* Ca2SnBi (P4/mmm): r²SCAN+rVV10 g(E_F) 0.37 per eV per atom
* Sn2NiNb6 (P-62m): r2SCAN average atomic basin volume of niobium from Bader analysis 17.1 Å³, average atomic basin volume of nickel from Bader analysis 15.3 Å³, average atomic basin volume of tin from Bader analysis 23.5 Å³
* TcNaRbO4 (I-4): r2SCAN site-projected magnetic moment of Tc 0.43 μB, site-projected magnetic moment of O 0.06 μB
* Sn3SrSb4 (Pnma): r²SCAN+rVV10 average Sr Bader charge 1.39 e, average Sn Bader charge 0.30 e, average Sb Bader charge -0.57 e
* InLa5Te4 (I4/m): r²SCAN+rVV10 DOS at the Fermi level (SOC included) 0.45 per eV per atom
* CdMg2Cs3Cl9 (P-3m1): HSE06 calculated band gap 4.63 eV
* FeUAs (C2/m): r2SCAN abs(m_spin) on Fe (SOC) 0.34 μB
* CrKCs2Br6 (Fm-3m): r²SCAN+U+rVV10 calculated E_g (direct) 2.32 eV
* Mg23Y6As (Fm-3m): r2SCAN V_zz(Y) -0.08 ×10²¹ V/m², Y quadrupolar asymmetry parameter η_Q 0.00, V_zz(As) 0.00 ×10²¹ V/m²
* Al2Mg3Se6 (R3): r²SCAN+rVV10 m_h (∥ ab) 4.1 mₑ, m_h* along c 0.72 mₑ
* Sr4N2Cl5 (Immm): r²SCAN+rVV10 shifted to the HSE06 gap refractive index at 589 nm for light polarized along a 2.15, n_b(589 nm) 1.81, refractive index at 589 nm for light polarized along c 1.96
* IrO2H5Cl6 (C2/c): r²SCAN+rVV10 V_zz(O) -15.6 ×10²¹ V/m², O quadrupolar asymmetry parameter η_Q 0.48, O quadrupolar coupling magnitude 9.68 MHz, highest ν_NQR(O) 2.79 MHz
* AlMnCr2 (Immm): r2SCAN chromium 3d occupation number per atom 5.0, occupied Cr 3d band center relative to the Fermi level -2.60 eV, manganese 3d occupation number per atom 5.7, occupied Mn 3d band center relative to the Fermi level -3.29 eV, aluminum 3p occupation number per atom 2.7, occupied Al 3p band center relative to the Fermi level -3.60 eV
* IrTiSi (P-62m): r2SCAN mean interband ε″ (800–2500 nm) 30
* TaTi5N6 (C2/m): r2SCAN volume-normalised absorption cross-section of a small spherical particle in water over 400–700 nm 50 μm²/μm³, volume-normalised absorption cross-section of a small spherical particle in water over 700–1350 nm 1.1 μm²/μm³
* UCs2SBr5 (I4mm): r²SCAN+U S 3p-band center vs. VBM (occupied states) -0.42 eV, bromine 4p occupation number per atom 5.3, Br 4p-band center vs. VBM (occupied states) -1.73 eV
* CuNi3 (R-3m): r2SCAN plasma energy 6.77 eV, rms Fermi velocity ⟨v_F²⟩^(1/2) 4.32 ×10⁵ m/s, resistivity–mean free path product (ρλ) 6.11 ×10⁻¹⁶ Ω m², lowest Drude plasma frequency 6.26 eV, largest principal value of ω_p 7.01 eV, resistivity × MFP along the best axis 5.60 ×10⁻¹⁶ Ω m²
* C18H20CuN6O14 (P-1): r²SCAN+rVV10 effective mass of electrons 6.30 mₑ
* AgGdEuTe3 (P21/m): r²SCAN+rVV10 site-projected magnetic moment of Eu 6.89 μB, site-projected magnetic moment of Gd 7.04 μB
* C23H22BrN3O3 (P1): HSE06 calculated band gap 4.38 eV
* Al2Cu3La (Cmcm): r2SCAN CIE L* 79, CIELAB a* -2, CIE b* 0.00, CIELAB chroma C* 2
* MnAg5Cl8 (I-4): r²SCAN+U+rVV10 E_form -0.79 eV atom⁻¹
* ZrHg3S2Cl6 (P21/c): r²SCAN+rVV10 dE_g/dP -23.7 meV/GPa, calculated bandgap volume deformation potential α_V 0.59 eV, calculated hydrostatic deformation potential of the lowest direct gap (dE/d ln V) -1.85 eV, bulk modulus under hydrostatic loading 25.0 GPa
* AuK3Ge4 (Pmmn): r2SCAN cell volume per atom 30.4 Å³/atom [experiment: volume = 30.13 Å³/atom (diffraction)]